DFT results

| Compound | Space group | observed | Method | Average volume per atom [Å3/atom] |
|---|---|---|---|---|
| Al3LaNi2 | No. 191 | Al3LaNi2 (Cmcm): volume 17.06 Å³/atom (diffraction) | MACE-MPA-0 (machine-learned potential) | 17.1 |